Cs₅AgSe₃ (No. 189)
functional: GGA-PBE
cell volume per atom: 48 Å3/atom

LaSiGeTaO₈ (No. 119)
functional: SevenNet-l3i5+D3(BJ) (machine-learned potential)
cell volume per atom: 12 Å3/atom

Ni₃In₂Bi₂ (No. 12)
functional: GGA-PBEsol
cell volume per atom: 19 Å3/atom

SnSi₂Ge (No. 42)
functional: PET-OMAD-S (machine-learned potential)
cell volume per atom: 25 Å3/atom

Sc3AlInN5 (Cmcm)
functional: PET-OMat-S (machine-learned potential)
cell volume per atom: 11 Å3/atom

LaYO₃ (No. 164)
functional: MACE-MPA-0 (machine-learned potential)
cell volume per atom: 15 Å3/atom

TaB (No. 225)
functional: GGA-PBE
cell volume per atom: 12 Å3/atom
lab value: TaB (Cmcm): volume 11.21 Å³/atom (diffraction)

Al₂NP (No. 115)
functional: GGA-PBE
cell volume per atom: 15 Å3/atom

Ga₄PN₃ (No. 8)
functional: PET-OMAD-S (machine-learned potential)
cell volume per atom: 14 Å3/atom

MnZn (Pm-3m)
functional: GGA-PBEsol
cell volume per atom: 13 Å3/atom
lab value: volume 14.47 Å³/atom (diffraction)

CrSi₂ (No. 139)
functional: GGA-PBEsol
cell volume per atom: 12 Å3/atom
lab value: CrSi2 (P6422): volume 12.02 Å³/atom (diffraction)

TiSe (No. 62)
functional: GGA-PBEsol
cell volume per atom: 17 Å3/atom
lab value: volume 17.56 Å³/atom (diffraction)

ScInN2 (P4/mmm)
functional: r2SCAN+D3(BJ)-ATM
cell volume per atom: 12 Å3/atom

AgCu₂Sn (No. 63)
functional: PET-OMAD-S (machine-learned potential)
cell volume per atom: 15 Å3/atom

Au2ZnCd (P2/m)
functional: GGA-PBEsol
cell volume per atom: 17 Å3/atom

Al₂GaPSb₂ (No. 119)
functional: r²SCAN
cell volume per atom: 26 Å3/atom